Calculations on In2PAs (space group P-4m2) (-1.2% (001) biaxial strain) with PBEsol (remark: without LO-TO splitting) yield a top zone-centre optical mode of 299 cm-1.

With PET-OMAD-S (machine-learned potential), we obtain for fluorite MgF2 (remark: without LO-TO splitting) a top zone-centre optical mode of 394 cm-1. In the lab, MgF2 (P42/mnm) shows a highest zone-centre phonon of 515 cm⁻¹ (polarized Raman scattering at room temperature).

With PET-OMat-S+D3(BJ) (machine-learned potential), we obtain for LaScB2S6 (space group R-3) (remark: without LO-TO splitting) a top zone-centre optical mode of 828 cm-1.

With MACE-MPA-0+D3(BJ) (machine-learned potential), we obtain for Al3P2As (space group I-4m2) (remark: without LO-TO splitting) a top zone-centre optical mode of 439 cm-1.

With LDA, we obtain for AlSb (aluminum antimonide) (remark: without LO-TO splitting) a top zone-centre optical mode of 322 cm-1. Measurements on it find a highest zone-centre phonon of 319 cm⁻¹ (infrared reststrahlen reflectivity).

Calculations on MgAlSe2I (space group P2/m) (+1.8% [001]/[010] shear strain) with PBEsol (remark: without LO-TO splitting) yield a top zone-centre optical mode of 377 cm-1.

Calculations on GaAl4PAs4 (space group R3m) (+2% biaxial strain parallel to (0001), zero out-of-plane strain) with r2SCAN (remark: without LO-TO splitting) yield a top zone-centre optical mode of 428 cm-1.

With PET-OMAD-S (machine-learned potential), we obtain for WSbBi (space group Pmn21) (remark: doubtful: it relaxed to a cell whose proportions differ from the given one's by over 8%; without LO-TO splitting) a top zone-centre optical mode of 214 cm-1.

Calculations on Ge2Si3 (space group C2/m) with Tersoff (force field) (remark: without LO-TO splitting) yield a top zone-centre optical mode of 525 cm-1.

With revPBE+D3(BJ), we obtain for LiBSe2 (space group P3m1) (+3% biaxial strain parallel to (0001), zero out-of-plane strain) (remark: without LO-TO splitting) a top zone-centre optical mode of 761 cm-1.

With r2SCAN, we obtain for YAlO3 (yttrium aluminum oxide) (space group R32) (uniaxial strain ∥ [1-100]: +1.2%) (remark: without LO-TO splitting) a top zone-centre optical mode of 713 cm-1.

Calculations on In3GaSe4 (space group I-42m) with r2SCAN (remark: without LO-TO splitting) yield a top zone-centre optical mode of 255 cm-1.

With PBEsol, we obtain for intermetallic WMo2 (space group P-3m1) (+1% biaxial strain parallel to (0001), zero out-of-plane strain) (remark: without LO-TO splitting) a top zone-centre optical mode of 230 cm-1.

Calculations on cubic InN (uniaxial strain ∥ [111]: +2%) with GFN1-xTB (tight binding) (remark: without LO-TO splitting) yield a top zone-centre optical mode of 422 cm-1. Experimentally, InN (F-43m) has a highest zone-centre phonon of 457 cm⁻¹ (film, Raman scattering).

Calculations on Si2GeSn (space group P3m1) (at 4 GPa) with LDA+SOC (remark: without LO-TO splitting) yield a top zone-centre optical mode of 476 cm-1.

With MACE-MPA-0+D3(BJ) (machine-learned potential), we obtain for β-InSe (space group P63/mmc) (remark: without LO-TO splitting) a top zone-centre optical mode of 222 cm-1. When InSe (P63/mmc) is measured, the highest zone-centre phonon is 227 cm⁻¹ (micro-Raman at room temperature).

With SevenNet-0 (machine-learned potential), we obtain for Nb2S5 (niobium sulfide) (space group Pmmn) (remark: without LO-TO splitting) a top zone-centre optical mode of 525 cm-1.

Calculations on Al2SeS (space group R3m) with PBEsol+D3(BJ) (remark: without LO-TO splitting) yield a top zone-centre optical mode of 489 cm-1.

With r²SCAN+rVV10, we obtain for a 2D sheet of TlI (thallium iodide) (ε_biax = +6% in plane) (remark: without LO-TO splitting) a top zone-centre optical mode of 100 cm-1.

Calculations on MgCdZnO3 (magnesium cadmium zinc oxide) (space group Imm2) (uniaxial strain ∥ [100]: +1.5%) with PBE (remark: without LO-TO splitting) yield a top zone-centre optical mode of 522 cm-1.

Calculations on a 2D sheet of HfSe3 (hafnium selenide) with MACE-MPA-0 (machine-learned potential) (remark: without LO-TO splitting) yield a top zone-centre optical mode of 208 cm-1.

With PBE+D4, we obtain for BaBiO2I (space group Cmcm) (remark: without LO-TO splitting) a top zone-centre optical mode of 505 cm-1.

Calculations on CdO (cadmium oxide) (space group F-43m) (+1.5% (001) biaxial strain) with LDA (remark: without LO-TO splitting) yield a top zone-centre optical mode of 361 cm-1. Experiment gives unstrained CdO (rocksalt, Fm-3m) a highest zone-centre phonon of 262 cm⁻¹ (infrared measurements).

With MACE-MPA-0 (machine-learned potential), we obtain for La2Ru6InSi3 (lanthanum ruthenium indium silicide) (space group Pmm2) (remark: doubtful: it relaxed to a cell whose proportions differ from the given one's by over 8%; without LO-TO splitting) a top zone-centre optical mode of 375 cm-1.

With PBEsol, we obtain for ScAl2N3 (scandium aluminum nitride) (space group Immm) (remark: without LO-TO splitting) a top zone-centre optical mode of 667 cm-1.

With SevenNet-l3i5 (machine-learned potential), we obtain for BaCaNb2O6 (barium calcium niobium oxide) (space group Amm2) (remark: without LO-TO splitting) a top zone-centre optical mode of 600 cm-1.

With SevenNet-l3i5 (machine-learned potential), we obtain for RuCoNiAl6 (space group P3m1) (remark: without LO-TO splitting) a top zone-centre optical mode of 329 cm-1.

Calculations on GaN (gallium nitride) (+3% (11-20) biaxial strain) with PBEsol (remark: without LO-TO splitting) yield a top zone-centre optical mode of 628 cm-1. Experimentally, unstrained GaN (P63mc) has a highest zone-centre phonon of 692 cm⁻¹ (300 K, inelastic x-ray scattering).

With PBE, we obtain for ZnWO3 (zinc tungsten oxide) (space group C2/m) (remark: without LO-TO splitting) a top zone-centre optical mode of 733 cm-1.

Calculations on In2AlN3 (indium aluminum nitride) (space group Imm2) (uniaxial strain ∥ [001]: -3.6%) with PBEsol (remark: without LO-TO splitting) yield a top zone-centre optical mode of 675 cm-1.

Calculations on HgBa2CuO4 (mercury barium copper oxide) (space group P4/mmm) (+3% biaxial strain parallel to (001), zero out-of-plane strain) with MACE-MPA-0 (machine-learned potential) (remark: without LO-TO splitting) yield a top zone-centre optical mode of 580 cm-1.

With PBE, we obtain for WMo (space group Cmmm) (+1.5% biaxial strain in the (010) plane, other dimensions held) (remark: without LO-TO splitting) a top zone-centre optical mode of 227 cm-1.